* Hf<sub>2</sub>Ti<sub>2</sub>AsSb (I4mm): PBEsol density of states N(E) averaged over approximately E<sub>F</sub> ± 0.4 eV 0.614 states/eV per atom, maximum zone-centre vibrational frequency of the computational cell 335.1 cm⁻¹
* MgZnHfTiN4 (P2/m), -1.2% biaxial strain in the (001) plane: HSE06 calculated E<sub>g</sub>^dir 1.836 eV
* Cd2Zn3S3Se2 (R3m): PET-OMat-S (machine-learned potential) lowest optical phonon frequency at Γ (imaginary shown as negative) 31.63 cm⁻¹, average κ<sub>L</sub> at 300 K 4.880 W/m·K, lattice thermal conductivity perpendicular to the c axis at 300 K 5.390 W/m·K, κ<sub>ph</sub> ∥ c at 300 K 3.860 W/m·K, κ<sub>l</sub>,avg (300 K, no isotope scattering) 4.995 W/m·K
* Cu3Zn (Pmm2): r2SCAN ρ(300 K) 3.1 μΩ·cm
* CsRbNa<sub>2</sub>Ti<sub>2</sub>O<sub>6</sub> (Amm2), +1.2% uniaxial deformation along [100]: r2SCAN+D3(BJ) energy relative to the unstrained structure 1.427 meV/atom, σ (uniaxial, tension positive) 2.522 GPa
* Rb2InScS4 (P-3m1): r2SCAN calculated E<sub>g</sub>^dir 2.548 eV
* Rb<sub>2</sub>AgAsF<sub>6</sub> (Fm-3m), lattice fixed to that of Rb<sub>2</sub>NaAsF<sub>6</sub>: HSE06 calculated energy gap 3.64 eV
* ZrN (zirconium mononitride) (R3m): HSE06 calculated energy gap 0.00 eV; vs experimental value: ZrN (NaCl type, Fm-3m): band gap 0 eV (a metal, no gap)
* LaTaO<sub>4</sub> (lanthanum tantalate) (Cmc2<sub>1</sub>), (100) in-plane biaxial strain of +3%: HSE06 (remark: without LO-TO splitting) highest phonon wavenumber at q = 0 (without LO–TO splitting) 834 cm⁻¹; vs experimental value: unstrained LaTaO4 (P21/c): highest zone-centre phonon 832 cm⁻¹ (polycrystal, 97.5% dense, infrared reflectivity fit)
* HfZrIn (P63/mmc): LDA density of states N(E) averaged over approximately E<sub>F</sub> ± 0.4 eV 0.958 states/eV per atom, energy relative to the composition-weighted average of Zr<sub>2</sub>In and Hf<sub>2</sub>In in their P63/mmc forms 0.721 meV/atom, maximum zone-centre vibrational frequency of the computational cell 178.6 cm⁻¹
* Cd4MgSeTe4 (R3m): r2SCAN calculated E<sub>g</sub>^dir 1.028 eV
* Hf<sub>3</sub>TiCN<sub>3</sub> (Pmmm): PBEsol+DMFT largest local d moment surviving at long times in the paramagnet 0.172 μB, largest instantaneous d-shell magnetic moment 1.448 μB, quasiparticle mass renormalization 1.157